Calculated properties

Task: estimate the HSE06+D3(BJ) result for C10H4F3NO2S in P2_1/c, No. 14.
Answer: calculated lowest direct band-gap energy E_dir 3.925 eV

Task: estimate the DFT-PBEsol result for Fe3Sn2 in R-3m, No. 166 (+1.5% (0001) biaxial strain).
Answer: total magnetic moment per atom 1.20 μB per atom
As measured, unstrained Fe3Sn2 (R-3m) has a net moment of 1.18 μB/atom (roughly, at 5 K).

Q: What does TASK give for R-Nb2O5 in C2/m (-1% biaxial strain in the (010) plane)?
A: The directionally averaged hole effective mass (harmonic mean) is 1.961 m_e.

Task: estimate the DFT-PBEsol result for Fe2Al3Ga in C2.
Answer: calculated lowest direct band-gap energy E_dir 0.630 eV